PBEsol gives PbHgSSe (space group No. 123) (remark: without LO-TO splitting) a highest Γ-point phonon frequency of 169 cm^-1. GFN1-xTB (tight binding) gives hexagonal InN (biaxial ε<sub>∥</sub> = +1.5%, (10-10) plane) (remark: without LO-TO splitting) a highest Γ-point phonon frequency of 425 cm^-1. Measurements on InN (F-43m) find a highest zone-centre phonon of 457 cm⁻¹ (film, Raman scattering). PET-OMat-S+D3(BJ) (machine-learned potential) gives AsSb<sub>3</sub>Se<sub>2</sub>Te<sub>4</sub> (space group No. 6) (remark: without LO-TO splitting) a highest Γ-point phonon frequency of 181 cm^-1. PW91 gives rutile SnO<sub>2</sub> (remark: without LO-TO splitting) a highest Γ-point phonon frequency of 694 cm^-1. Experimentally, it has a highest zone-centre phonon of 781 cm⁻¹ (Raman). PET-MAD-S 1.6 (machine-learned potential) predicts that a sheet of MoSTe (remark: without LO-TO splitting) has a highest Γ-point phonon frequency of 390 cm^-1. PBEsol gives baddeleyite TiO<sub>2</sub> (remark: without LO-TO splitting) a highest Γ-point phonon frequency of 778 cm^-1. Experiment gives TiO2 (rutile, P42/mnm) a highest zone-centre phonon of 826 cm⁻¹ (Raman-active B2g mode). GFN1-xTB (tight binding) gives GeSi<sub>3</sub> (space group No. 160) (remark: without LO-TO splitting) a highest Γ-point phonon frequency of 443 cm^-1. Measurements on Si0.75Ge0.25 (diamond-type random alloy, Fd-3m) find a highest zone-centre phonon of 502 cm⁻¹ (film, 300 K, Raman scattering). PBEsol gives Sc2MgO4 (space group R3m) (remark: without LO-TO splitting) a highest Γ-point phonon frequency of 650 cm^-1. PET-OMAD-S (machine-learned potential) gives NbTi<sub>3</sub>Si<sub>4</sub> (space group No. 6) (remark: without LO-TO splitting) a highest Γ-point phonon frequency of 453 cm^-1. MACE-MPA-0+D3(BJ) (machine-learned potential) predicts that Sb2SSeTe (space group R3m) (+1.5% biaxial strain in the (0001) plane, other dimensions held) (remark: without LO-TO splitting) has a highest Γ-point phonon frequency of 226 cm^-1. PET-OMat-S (machine-learned potential) predicts that B2 NbRu (remark: without LO-TO splitting) has a highest Γ-point phonon frequency of 130 cm^-1. MACE-MPA-0 (machine-learned potential) predicts that Hf<sub>2</sub>ZrNb<sub>3</sub>N<sub>6</sub> (space group No. 156) (remark: without LO-TO splitting) has a highest Γ-point phonon frequency of 490 cm^-1. MACE-MPA-0 (machine-learned potential) gives CoPtCu4 (space group R-3m) (remark: without LO-TO splitting) a highest Γ-point phonon frequency of 238 cm^-1. PET-OMAD-S (machine-learned potential) gives In<sub>2</sub>GaSbAs<sub>4</sub> (space group No. 82) (remark: without LO-TO splitting) a highest Γ-point phonon frequency of 227 cm^-1. SevenNet-l3i5 (machine-learned potential) gives TiNbCSi (space group No. 160) (remark: without LO-TO splitting) a highest Γ-point phonon frequency of 538 cm^-1. PBE predicts that YbSe (space group No. 225) (constrained to the YbS lattice) (remark: without LO-TO splitting) has a highest Γ-point phonon frequency of 164 cm^-1. PBE predicts that GaZr (space group No. 187) (constrained to the HfZr lattice) (remark: without LO-TO splitting) has a highest Γ-point phonon frequency of 165 cm^-1. PBEsol predicts that IrAl2 (space group P4/mmm) (+1% uniaxial strain along [110]) (remark: without LO-TO splitting) has a highest Γ-point phonon frequency of 381 cm^-1. PBE+D3(BJ) predicts that In<sub>3</sub>GaSe<sub>4</sub> (space group No. 156) (-3% biaxial strain in (0001), no Poisson relaxation) (remark: without LO-TO splitting) has a highest Γ-point phonon frequency of 271 cm^-1. PET-OMat-S (machine-learned potential) predicts that Sc<sub>7</sub>InN<sub>8</sub> (space group No. 12) (remark: without LO-TO splitting) has a highest Γ-point phonon frequency of 620 cm^-1. PET-OMAD-S (machine-learned potential) predicts that TaHf<sub>5</sub>CN<sub>5</sub> (space group No. 156) (remark: without LO-TO splitting) has a highest Γ-point phonon frequency of 636 cm^-1. PBE+D3(BJ) gives SnSSe (space group No. 164) (biaxial ε<sub>∥</sub> = +0.5%, (0001) plane) (remark: without LO-TO splitting) a highest Γ-point phonon frequency of 317 cm^-1. PBEsol gives dhcp Al (space group P63/mmc) (remark: without LO-TO splitting) a highest Γ-point phonon frequency of 329 cm^-1. PBEsol gives GeRuSi (space group No. 216) (remark: without LO-TO splitting) a highest Γ-point phonon frequency of 230 cm^-1.